Computed values

Q: What does DFT-r2SCAN give for Bi4Se3 [C2/m]?
A: The isotropic shear modulus μ (Hill approximation) is 11.50 GPa, the Hill-averaged Young's modulus is 29.61 GPa, the ν_H is 0.287, the polycrystalline P-wave velocity is 2.223 km s⁻¹, the transverse wave speed c_T in a polycrystalline solid is 1.214 km s⁻¹ and the elastic-constant Debye temperature T_D is 126.2 K.

Task: estimate the DD-RSH-CAM result for CSe2 [P42/mnm].
Answer: theoretical E_g 4.54 eV

Task: estimate the DFT-r2SCAN result for ScGe3O6H3 [R3m].
Answer: unit cell dimension a 11.32 angstrom, cell length c 4.951 angstrom, mass density 3.281 g/cm3, average distance from each atom to its closest neighbor 1.405 angstrom, min. Sc–1NN distance 2.015 angstrom and longest Sc bond length in the first coordination shell 2.276 angstrom

Task: estimate the DFT-PBEsol result for LaCuP [P63/mmc].
Answer: C33 159.4 GPa, C44 69.64 GPa, ν_H 0.237, polycrystalline P-wave velocity 5.442 km s⁻¹, transverse wave speed c_T in a polycrystalline solid 3.193 km s⁻¹ and elastic-constant Debye temperature T_D 392.7 K

Task: estimate the DFT-r2SCAN result for W2Si3C5 [Imm2] (-3% uniaxial strain along [010]).
Answer: DOS within ~0.2 eV of E_F 0.374 states/eV per atom, strain-induced change in total energy 10.30 meV atom⁻¹ and axial stress under uniaxial loading (tensile positive) -9.679 GPa

Q: What does DFT-PBEsol give for SnGe5SeTe5 [Cm]?
A: The mean atomic volume is 26.3 A^3/atom.

Q: What does DFT-r2SCAN give for AuCdTi4 [Pmmn] (remark: doubtful: it relaxed to a cell whose proportions differ from the given one's by over 8%)?
A: The mean atomic volume is 17.5 A^3/atom.

Q: What does DFT-PBEsol give for WOs2Ni [P4/mmm] (on the lattice of WFe2Ni)?
A: The transverse wave speed c_T in a polycrystalline solid is 3.674 km s⁻¹ and the elastic-constant Debye temperature T_D is 542.9 K.

Q: What does DFT-r2SCAN give for Mn3S2Te [P63mc]?
A: The largest local spin magnetic moment μ_spin is 4.503 μB.

Task: estimate the DFT-HSE06 result for MgCoPb [P4/nmm].
Answer: C33 131.7 GPa, C44 6.90 GPa and ν_H 0.329

Q: What does DFT-HSE06 give for FeB-type ZrGe (remark: doubtful: it includes the strain energy of another functional's geometry)?
A: The formation enthalpy is -0.91 eV atom⁻¹.

Q: What does DFT-PBEsol give for Bi3Ag4Cd4Sb [I4mm]?
A: The wavenumber of the lowest-lying optical phonon at the Brillouin zone centre (negative if imaginary) is 19.03 cm⁻¹.

Q: What does DFT-PBEsol give for TiSiO4 [Pmmm] (-2% (001) biaxial strain)?
A: The wavenumber of the lowest-lying optical phonon at the Brillouin zone centre (negative if imaginary) is 68.08 cm⁻¹.

Q: What does DFT-HSE06 give for Ga2Y6CN [P4/mmm]?
A: The theoretical E_g is 0.00 eV.

Q: What does PET-MAD-S 1.6+D3(BJ) (machine-learned potential) give for C14H14N4O4 [P-1] (at 4 gigapascals)?
A: The mean atomic volume is 7.7 A^3/atom.
As measured, C14H14N4O4 (P-1) at ambient pressure has a volume of 9.93 Å³/atom (298 K, diffraction).

Q: What does SCAN give for SnPbMg2Se2Te2 [P3m1] (remark: doubtful)?
A: The electron effective mass m* is 0.35 m_0.